Calculated properties

LDA predicts that a (001) slab of YAl (approximately 11 Å thick, with Si on the outermost Al sites) has a work function of 3.27 eV.
PBEsol predicts that the (11-20) surface of Nb2CuC (P63/mmc) (4.7 Å film) has a surface energy of 2.60 J/m².
LDA gives Cu₄SiGe (Imma, no. 74) (remark: doubtful: it includes the strain energy of another functional's geometry) an energy of mixing from Cu2Ge and Cu2Si in the P4/nmm structure of 7.104 meV/atom.
r2SCAN predicts that CsLiMgS2 (I-4m2) has a hole mass (harmonic mean over directions) of 1.621 m_e.
PBEsol+SOC predicts that KRbCoF₆ (F4̄3m, no. 216) (remark: doubtful: it includes the strain energy of another functional's geometry) has an energy of mixing from Rb2CoF6 and K2CoF6 in the Fm-3m structure of 3.495 meV/atom.
BEEF-vdW predicts that orthorhombic CoSe2 (Pnnm) has a volume of 17.7 Å³ per atom. Measurements on CoSe2 (Pa-3) find a volume of 16.76 Å³/atom (diffraction).
PBEsol gives a lithium-on-sodium substitution (next to 4 F and 2 H) in Na₄HF₃ (Pm3̄m, no. 221) (1 out of 16) a substitution energy of -0.17 eV.
HSE06 gives a (010)-oriented CsNa₂F₃ surface (Immm, no. 71) (t_film = 11.4 Å) a computed band gap of 6.66 eV.
PBEsol+D3(BJ) gives a (100)-oriented Pb₂AuI₇ surface (P1̄, no. 2) (t_film = 12.9 Å) (remark: doubtful: it includes the strain energy of another functional's geometry) a surface energy of 0.34 J/m².
r2SCAN gives a (100)-oriented CaCo₂Si₂ surface (I4/mmm, no. 139) (t_film = 5.8 Å) a density of states within about 0.2 eV of the Fermi level of 0.756 states/eV per atom.
r2SCAN gives the neutral boron interstitial in YSc₂Zn (P4/mmm, no. 123) (32-site supercell, all Δμ = 0 relative to the elemental phases) a formation energy of -0.10 eV.
PBEsol gives a (001)-oriented RbFeS₂ surface (C2/c, no. 15) (t_film = 7.2 Å) an electron affinity of 4.40 eV.